Calculated properties

Ba$_{2}$LiMgAu$_{4}$Zn$_{4}$ in C2/m
functional: vdW-DF2
remark: doubtful: it includes the strain energy of another functional's geometry
ΔE$_{f}$: -0.58 eV per atom

BaCa$_{2}$I$_{5}$Br in Cm
functional: PBEsol
G$_{H}$: 5.71 GPa
VRH Young's modulus: 15.19 GPa
maximum zone-centre vibrational frequency of the computational cell: 194.8 cm-1
energy of mixing ΔE$_{mix}$ (reference states: BaCa$_{2}$Br$_{6}$ and BaCa$_{2}$I$_{6}$, both in space group P-31m): 0.767 meV/atom
VRH Poisson's ratio: 0.332
polycrystalline longitudinal elastic wave velocity v$_{l}$: 2.360 km s⁻¹

ordered Cd$_{0.2}$Zn$_{0.8}$S$_{0.4}$Se$_{0.6}$ in R3m
functional: r2SCAN
minimum optical phonon frequency ω$_{min}$ at the Γ point (imaginary modes negative): 33.14 cm-1
⟨ε$_{∞}$⟩: 6.047
static refractive index n(0) averaged over directions: 2.459

cubic CeO$_{2}$, shear strain of +3% between the [001] and [110] directions
functional: HSE06
calculated lowest direct bandgap: 3.649 eV
expt.: unstrained CeO2 (fluorite, Fm-3m): smallest direct gap 3.37 eV (powder, diffuse reflectance)